Formula & Space group & Case & Functional & Remark & Result & experiment \\
\hline
BiAsS$_{2}$ & P3m1 & in the BiAsSe$_{2}$ lattice & vdW-DF-cx & - & density of states within about 0.4 eV of the Fermi level 0.146 states/eV per atom & - \\
NbTi$_{3}$O$_{8}$ & C2/m & +2.4% (001) biaxial strain & GFN1-xTB (tight binding) & - & density of states within about 0.4 eV of the Fermi level 0.411 states/eV per atom; energy relative to the unstrained cell 8.441 meV/atom; mean in-plane stress, positive in tension 5.784 GPa & - \\
AuCoSn$_{2}$ & P3m1 & +0.5% (0001) biaxial strain & DFT (PBEsol) & doubtful: the average over energy may be far from the value at the Fermi level itself, and can even change the other way & density of states within about 0.4 eV of the Fermi level 0.672 states/eV per atom & - \\
Fe2PS5 & Imma & - & PBEsol+U & - & density of states within about 0.4 eV of the Fermi level 0.373 states/eV per atom; spin polarisation near the Fermi level -11.53 %; largest spin moment on one atom 3.158 μB & - \\
rhombohedral bismuth & R-3m & - & PBE+D3(BJ) & doubtful: the k-mesh, or the interpolation on it, may be too coarse & density of states within about 0.4 eV of the Fermi level 0.204 states/eV per atom & - \\
NaAgO & P-43m & - & PBE+D3(BJ) & - & density of states within about 0.4 eV of the Fermi level 0.125 states/eV per atom & - \\
La$_{4}$MnFe$_{3}$Si$_{4}$ & P-4m2 & - & DFT (PBEsol) & - & density of states within about 0.4 eV of the Fermi level 0.931 states/eV per atom; spin polarisation near the Fermi level -18.81 %; largest spin moment on one atom 1.300 μB & - \\
Hf2Sn2PtTe10 & P3m1 & - & rev-vdW-DF2 & - & density of states within about 0.4 eV of the Fermi level 0.401 states/eV per atom & - \\
Cu$_{2}$Al$_{2}$HfSnO$_{8}$ & Imm2 & - & DFT (PBEsol) & - & density of states within about 0.4 eV of the Fermi level 0.289 states/eV per atom; spin polarisation near the Fermi level -30.63 %; largest spin moment on one atom 0.167 μB & - \\
NbW$_{2}$MoS$_{5}$Te$_{3}$ & Pm & -3% (001) biaxial strain & r2SCAN+D3(BJ) & - & density of states within about 0.4 eV of the Fermi level 0.349 states/eV per atom; energy relative to the unstrained cell 22.71 meV/atom; mean in-plane stress, positive in tension -6.032 GPa & - \\
MoWN$_{2}$ & P3m1 & - & DFT (PBE) & - & density of states within about 0.4 eV of the Fermi level 0.459 states/eV per atom & - \\
manganese bismuth (MnBi) & P6$_{3}$/mmc & FM & r2SCAN meta-GGA & - & density of states within about 0.4 eV of the Fermi level 0.384 states/eV per atom; spin polarisation near the Fermi level 4.32 %; largest spin moment on one atom 3.823 μB & MnBi (P63/mmc): ordered moment 3.5 μB (single crystal, for Mn, 300 K, single-crystal neutron diffraction) \\